Computed values

compound & space group & case & method & remark & highest zone-center phonon frequency [cm⁻¹] & expt. \\
\hline
cubic Cu$_{4}$AuZr & F$\bar{4}$3m & (111) biaxial strain, ε = +1.6% & PET-MAD-S 1.6 (machine-learned potential) & without LO-TO splitting & 325 & - \\
N & P42/mnm & - & rVV10 & without LO-TO splitting & 2317 & N2 (Pa-3): highest zone-centre phonon = 2328 cm⁻¹ (Raman) \\
monoclinic PtHfS$_{2}$Se$_{2}$ & C2/m & - & optB88-vdW & without LO-TO splitting & 323 & - \\
TiBaN₂ & P4/nmm & - & GAM & without LO-TO splitting & 759 & - \\
rhombohedral ordered Ge$_{0.5}$Si$_{5.5}$C & R3m & -2.4% [0001] uniaxial strain, lateral dimensions fixed & SevenNet-0 (machine-learned potential) & without LO-TO splitting & 701 & - \\
rhombohedral Ag$_{3}$Rb$_{2}$FrAs$_{2}$ & R$\bar{3}$m & - & PBEsol & without LO-TO splitting & 236 & - \\
cubic Ga$_{6}$Ca$_{4}$O$_{13}$ & I$\bar{4}$3m & - & PBEsol & without LO-TO splitting & 726 & - \\
trigonal Al$_{6}$P$_{5}$As & P3m1 & external pressure of 1 GPa & PBEsol & without LO-TO splitting & 478 & - \\
trigonal Zn$_{4}$Hg$_{3}$CdS$_{8}$ & P3m1 & - & r2SCAN & without LO-TO splitting & 335 & - \\
diamond cubic Sn & - & (001) biaxial strain, ε = +3% & PBEsol & without LO-TO splitting & 176 & Sn (alpha (diamond cubic), Fd-3m): highest zone-centre phonon = 196.7 cm⁻¹ (film, 300 K, Raman mapping) \\
tetragonal MgLaAsO & P4/nmm & - & HSE06 & without LO-TO splitting & 428 & - \\
Li2HgSiS3Se & Cm & - & r2SCAN & without LO-TO splitting & 522 & - \\
InN & F-43m & +1.6% biaxial strain in the (001) plane, other dimensions held & GFN1-xTB (tight binding) & without LO-TO splitting & 410 & InN (F-43m): highest zone-centre phonon = 457 cm⁻¹ (film, Raman scattering) \\
trigonal Zn$_{4}$Cd$_{2}$S$_{3}$Se$_{3}$ & P3m1 & under biaxial strain of +1% in the (10$\bar{1}$0) plane, other dimensions fixed & PBEsol & without LO-TO splitting & 312 & - \\
rhombohedral Ge$_{2}$Pb$_{7}$C & R3m & - & r2SCAN & without LO-TO splitting & 432 & - \\
rhombohedral Hg$_{2}$Cd$_{3}$SeTe$_{4}$ & R3m & (10$\bar{1}$0) biaxial strain, ε = -0.8% & r2SCAN & without LO-TO splitting & 167 & - \\
SrMg2H6 & P4/mmm & at 16 GPa & r2SCAN & without LO-TO splitting & 2364 & - \\
pyrite-type SnO$_{2}$ & - & uniaxial strain ∥ [111]: +1% & PBEsol+D3 & without LO-TO splitting & 629 & unstrained SnO2 (rutile, P42/mnm): highest zone-centre phonon = 777 cm⁻¹ (single crystal, B2g mode) \\
cubic PdFe$_{3}$C & Pm$\bar{3}$m & - & r2SCAN & without LO-TO splitting & 692 & - \\
tetragonal TaBa$_{2}$O$_{4}$ & I4/mmm & - & r2SCAN & without LO-TO splitting & 543 & - \\
trigonal Cu$_{2}$SrSe$_{2}$ & P$\bar{3}$m1 & - & SevenNet-0 (machine-learned potential) & without LO-TO splitting & 182 & - \\
beta-PbO2 & P42/mnm & -1.5% uniaxial strain along [100] & LDA & doubtful: the cells may differ in a second way, such as a distortion that only some of them made, so their differences needn't come from the stated change; without LO-TO splitting & 662 & unstrained PbO2 (P42/mnm): highest zone-centre phonon = 653 cm⁻¹ (Raman) \\
K2VBr3F & Immm & on the lattice of K2VCl3F & PET-OMat-S (machine-learned potential) & without LO-TO splitting & 407 & - \\
tetragonal RhMo & P4/mmm & - & PBEsol & without LO-TO splitting & 191 & - \\
tetragonal AlPd$_{2}$Zr$_{2}$Sb & I$\bar{4}$2d & - & r2SCAN & without LO-TO splitting & 295 & - \\
B2NP & P-4m2 & - & LDA & without LO-TO splitting & 928 & - \\
Rb2P2SO5 & Imm2 & - & r2SCAN & without LO-TO splitting & 1253 & - \\
AgAt & F-43m & - & LDA+SOC & without LO-TO splitting & 106 & - \\
orthorhombic Mo$_{2}$ReNbSe$_{8}$ & Pmm2 & under biaxial strain of +3% in the (010) plane, other dimensions fixed & rVV10 & without LO-TO splitting & 290 & - \\
hexagonal AlCuS$_{2}$ & P6$_{3}$/mmc & uniaxial strain ∥ [11$\bar{2}$0]: -1.2% & GAM & without LO-TO splitting & 467 & unstrained AlCuS2 (I-42d): highest zone-centre phonon = 446 cm⁻¹ (single crystal, 300 K, Raman scattering) \\
tetragonal NiPdIrTa & I$\bar{4}$m2 & - & PBEsol & without LO-TO splitting & 213 & - \\
orthorhombic ZnRhSr$_{2}$ & Amm2 & - & PET-MAD-S 1.6 (machine-learned potential) & without LO-TO splitting & 206 & - \\